crystal, space group, method, mean atomic volume [Å³/atom], lab value
tetragonal TiNi9Ge2, #123, DFT (r2SCAN), 11.1, -
hexagonal Ta12Ni11B10, #187, revTPSS, 11.5, -
orthorhombic Ti6AgIn, #38, DFT (r2SCAN), 17.9, -
orthorhombic NiZnAl2, #62, DFT (r2SCAN), 14.2, -
cubic Zr6Al2O, #225, DFT (r2SCAN), 19.2, -
rhombohedral Hf4C3N, #166, DFT (r2SCAN), 12.3, -
cubic LaPt3, #221, DFT (r2SCAN), 18.7, volume 16.91 Å³/atom (diffraction)
tetragonal Mg2IrB2, #127, DFT (PBEsol), 11.7, -
Nb3SiTe6, Pnma, r2SCAN+rVV10, 26.1, volume 25.47 Å³/atom (diffraction)
orthorhombic Ta6CN2, #60, r2SCAN+rVV10, 13.3, -
K4InBr4Cl, I4/m, r2SCAN+rVV10, 34.2, -
monoclinic SrSi4N6, #8, DFT (r2SCAN), 11.8, -
tetragonal CsBaZn[B(OH)4]F4, #82, DFT (r2SCAN), 13.8, -
rhombohedral Sc2B2O, #166, DFT (r2SCAN), 10.4, -
tetragonal Zn5Si2O8(O2), #138, DFT (r2SCAN), 12.2, -
orthorhombic Mn2FeB2, #65, DFT (r2SCAN), 8.9, -
ZrNb2AlC2, R-3m, DFT (r2SCAN), 14.1, -
hexagonal Nb2GaN, #194, DFT (r2SCAN), 13.8, -
tetragonal ordered Hg0.5Cd0.5S, #122, r2SCAN+rVV10, 25.3, -
tetragonal ordered Mg0.75Zn0.25Te0.125Se0.25S0.625, #115, DFT (r2SCAN), 23.8, -
Ti3N, R-3m, DFT (r2SCAN), 13.7, -
hexagonal Ni4Zn3Al6Si, #194, DFT (r2SCAN), 13.3, -
tetragonal ordered CdSn0.5Ge0.5N2, #82, DFT (r2SCAN), 14.3, -
LiTh2B3N6, C2/c, DFT (PBEsol), 11.7, -